{"compound": "germanium selenide", "system": "Sb_Se in a sheet, biaxially strained in plane by -1%, doped at 1 in 16", "method": "PBE+D3(BJ)", "remark": "doubtful", "VBM depth below vacuum [eV]": 4.8}
{"compound": "Cd2MgS2Se", "space_group": "#156", "system": "(11-20) surface, 8.4-Å-thick slab", "method": "DFT (PBE)", "VBM depth below vacuum [eV]": 6.1}
{"compound": "ordered AlTe0.5Se0.125S0.375", "system": "freestanding sheet", "method": "MS2", "VBM depth below vacuum [eV]": 5.3}
{"compound": "2H-zinc sulfide", "system": "(10-10) surface, 10.0-Å-thick slab", "method": "DFT (PBEsol)", "VBM depth below vacuum [eV]": 6.0, "experiment": "ZnS (phase not stated): ionisation energy = 7.5 eV (photothreshold)"}
{"compound": "ordered Hf0.5Zr0.5O2", "space_group": "#7", "system": "(010) surface, 10.1-Å-thick slab", "method": "HSE06@PBE", "VBM depth below vacuum [eV]": 8.2}
{"compound": "orthorhombic tantalum(V) nitride", "system": "(001) surface, 20.7-Å-thick slab", "method": "r2SCAN meta-GGA", "VBM depth below vacuum [eV]": 5.0, "experiment": "Ta3N5 (orthorhombic, Cmcm): ionisation energy = 6.2 eV (nanostructure, UPS)"}
{"compound": "GeBiSbTe4", "space_group": "R3m", "system": "sheet, 1 layer", "method": "B3LYP", "remark": "doubtful", "VBM depth below vacuum [eV]": 5.0}
{"compound": "aluminum antimonide", "system": "(110) surface, 11.0-Å-thick slab", "method": "PW91", "VBM depth below vacuum [eV]": 4.8, "experiment": "ionisation energy = 5.22 eV (single crystal, (110) face, 2e+17 carriers per cm³, 300 K, p-type, photoemission threshold)"}
{"compound": "chalcostibite CuSbS2", "space_group": "Pnma", "system": "(100) surface, 15.0 Å film", "method": "r²SCAN+rVV10", "VBM depth below vacuum [eV]": 5.1, "experiment": "CuSbS2 (Pnma): ionisation energy = 4.98 eV (XPS)"}
{"compound": "CuPt-type In0.5Ga0.5P", "system": "(11-20) surface, 4.0-Å-thick slab", "method": "DFT-LDA", "VBM depth below vacuum [eV]": 5.7}
{"compound": "AlCu2InO4", "space_group": "P-3m1", "system": "(11-20) surface, 7.8 Å film", "method": "HSE06 hybrid DFT", "VBM depth below vacuum [eV]": 5.2}
{"compound": "MoSSe", "system": "Se_S⁰ in a sheet, 36-atom supercell", "method": "HSE06 hybrid DFT", "remark": "doubtful", "VBM depth below vacuum [eV]": 5.7}